Computed values

Within DFT (r2SCAN), triclinic InPS3Se [P1, triclinic] is found to have an E_f of -0.48 eV per atom.
Within DFT (r2SCAN), ZnAl2Se2S2 [P2] is found to have an average volume per atom of 22.3 Å³/atom.
monoclinic Li2YScSe4 [P2/m, monoclinic] was studied in DFT (PBEsol), where its average volume per atom equals 21.1 Å³/atom.
Within DFT (PBEsol), orthorhombic HfB [Cmcm, orthorhombic] is found to have an average volume per atom of 12.7 Å³/atom.
tetragonal MgAlNS [P4/mmm, tetragonal] was studied in hybrid DFT (HSE06), where its calculated VBM–CBM gap equals 1.22 eV.
tetragonal GeCl4 [I-42m, tetragonal] was studied in rVV10 (remark: without LO-TO splitting), where its ω_max(Γ) equals 405 1/cm.
Li2ZnCl2Br2 [Cmmm] was studied in hybrid DFT (HSE06) (remark: doubtful), where its direction-averaged hole mass mh (harmonic mean) equals 0.847 m0.
orthorhombic Sc3Zr2TiCo6 [Cmmm, orthorhombic] (-1.2% biaxial strain in the (001) plane) was studied in PBEsol+DMFT, where its maximum dynamically screened moment of a d shell in the paramagnetic state equals 0.385 μ_B, its largest instantaneous d-electron local moment equals 1.607 μ_B and its mass enhancement m*/m equals 1.634.
tetragonal BaSr2Ga [P4/mmm, tetragonal] was studied in hybrid DFT (HSE06), where its DOS within ~0.2 eV of EF equals 0.905 states/eV per atom, its Fermi velocity averaged over the Fermi surface equals 3.633 10⁵ m/s, its isotropic shear modulus μ (Hill approximation) equals 10.24 GPa, its E_VRH equals 25.07 GPa, its elastic modulus C11 equals 32.26 GPa and its elastic modulus C12 equals 5.51 GPa.
Within hybrid DFT (HSE06), KTl2TaO4 [Cm] is found to have a calculated VBM–CBM gap of 3.98 eV.
monoclinic ZrHf2S2Se4 [C2/m, monoclinic] was studied in rVV10, where its E_f equals -1.43 eV per atom.
Within DFT (PBEsol), tetragonal Li6S2Se [I4/mmm, tetragonal] is found to have an average volume per atom of 15.9 Å³/atom.
Within DFT (LDA), Pb3S2Se [P-3m1] is found to have a lowest q = 0 optical phonon frequency ν_opt (minus sign if imaginary) of 48.07 1/cm.
Within mBJ, rhombohedral MgTe [R3m, rhombohedral] (at 1 GPa) is found to have a calculated smallest direct gap of 3.632 eV. In the lab, MgTe (F-43m) at ambient pressure shows a band gap of 3.6 eV.
Within SCAN, tetragonal Sr2SeH2 [I4/mmm, tetragonal] is found to have an average volume per atom of 20.2 Å³/atom.
Within DFT (r2SCAN), rhombohedral MgScCuAg3 [R3m, rhombohedral] is found to have a DOS within ~0.4 eV of EF of 0.495 states/eV per atom, a highest Γ-point phonon frequency of the simulation cell of 266.2 1/cm and an enthalpy of mixing ΔH_mix from the F-43m end members MgScCu4 and MgScAg4 of 28.75 meV per atom.